Simulation summary

antimony(III) telluride (Sb₂Te₃) (R3̄m), +0.5% (0001) biaxial strain by PBE+D3(BJ) (remark: without LO-TO splitting) -> top optical phonon 166 cm⁻¹ [observed: unstrained Sb2Te3 (rhombohedral, R-3m): highest zone-centre phonon = 165 cm⁻¹ (Raman spectroscopy)]
MoNbSe₂Te₂ (P2/m) by SevenNet-l3i5 (machine-learned potential) (remark: without LO-TO splitting) -> top optical phonon 257 cm⁻¹
wurtzite gallium(III) arsenide (P6₃mc), +1.2% (0001) biaxial strain by LDA (remark: without LO-TO splitting) -> top optical phonon 267 cm⁻¹ [observed: GaAs (P63mc): highest zone-centre phonon = 267 cm⁻¹ (nanostructure, Raman scattering at room temperature)]
wurtzite GaP (P63mc) by PET-OMat-S+D3(BJ) (machine-learned potential) (remark: without LO-TO splitting) -> top optical phonon 363 cm⁻¹ [observed: GaP (zinc blende, F-43m): highest zone-centre phonon = 367 cm⁻¹ (Raman spectroscopy)]
BaH₂Te₂Ti (Pmm2) by PET-OMat-S (machine-learned potential) (remark: without LO-TO splitting) -> top optical phonon 1292 cm⁻¹
Al₃Co (Pm3̄m), uniaxial strain ∥ [111]: +1.2% by SevenNet-l3i5 (machine-learned potential) (remark: without LO-TO splitting) -> top optical phonon 423 cm⁻¹
CuAu-I-type AsGa₂Sb, [110]–[001] shear strain: +3.38% by LDA (remark: without LO-TO splitting) -> top optical phonon 249 cm⁻¹
TiTaRu2 (P4/mmm), +2% uniaxial strain along [001], other dimensions held by GGA-PBE (remark: without LO-TO splitting) -> top optical phonon 261 cm⁻¹
SSeSi (P3m1), [11̄00]–[0001] shear strain: +0.75% by PBE+D3(BJ) (remark: without LO-TO splitting) -> top optical phonon 516 cm⁻¹
L12 Fe3Al (Pm-3m) by GGA-PBEsol (remark: without LO-TO splitting) -> top optical phonon 371 cm⁻¹
CsRbPtI6 (F-43m) by GGA-PBE (remark: without LO-TO splitting) -> top optical phonon 176 cm⁻¹
Cd₂SeTe (P3m1) by Stillinger-Weber (force field) (remark: without LO-TO splitting) -> top optical phonon 242 cm⁻¹
BiBr₄Li (C2/m) by PBE+D3(BJ) (remark: without LO-TO splitting) -> top optical phonon 246 cm⁻¹
HfPN3 (Amm2) by PET-MAD-S 1.6 (machine-learned potential) (remark: without LO-TO splitting) -> top optical phonon 1094 cm⁻¹
4H-zinc sulphide (P6₃mc), relaxed from P63mc by r²SCAN (remark: without LO-TO splitting) -> top optical phonon 340 cm⁻¹ [observed: ZnS (F-43m): highest zone-centre phonon = 278 cm⁻¹ (at 16 K, by Raman scattering)]
Co₂FeNi (P4mm) by SevenNet-0 (machine-learned potential) (remark: without LO-TO splitting) -> top optical phonon 285 cm⁻¹
N₃O₄Sc₃Si₂ (I4̄m2) by SevenNet-0 (machine-learned potential) (remark: without LO-TO splitting) -> top optical phonon 965 cm⁻¹
Al4P3As (Amm2), -1.2% uniaxial strain along [010] by r²SCAN (remark: without LO-TO splitting) -> top optical phonon 436 cm⁻¹
N₈SiTi₅ (I4̄) by GFN1-xTB (tight binding) (remark: without LO-TO splitting) -> top optical phonon 804 cm⁻¹
calcite-type gallium borate by GGA-PBEsol (remark: without LO-TO splitting) -> top optical phonon 1236 cm⁻¹
zinc-blende SiGe (F-43m), -0.5% biaxial strain in the (001) plane by MACE-MPA-0 (machine-learned potential) (remark: without LO-TO splitting) -> top optical phonon 321 cm⁻¹ [observed: Si0.5Ge0.5 (diamond-type random alloy, Fd-3m): highest zone-centre phonon = 490 cm⁻¹ (film, 300 K, Raman scattering)]
BaClMgP (P4/nmm) by MACE-MPA-0 (machine-learned potential) (remark: without LO-TO splitting) -> top optical phonon 337 cm⁻¹
aluminum nitride (AlN), uniaxial strain ∥ [0001]: -0.8% by LDA (remark: without LO-TO splitting) -> top optical phonon 736 cm⁻¹ [observed: AlN (F-43m): highest zone-centre phonon = 646 cm⁻¹ (film, infrared spectroscopic ellipsometry)]
Ni₂ReSn (Fm3̄m) by SevenNet-l3i5 (machine-learned potential) (remark: without LO-TO splitting) -> top optical phonon 178 cm⁻¹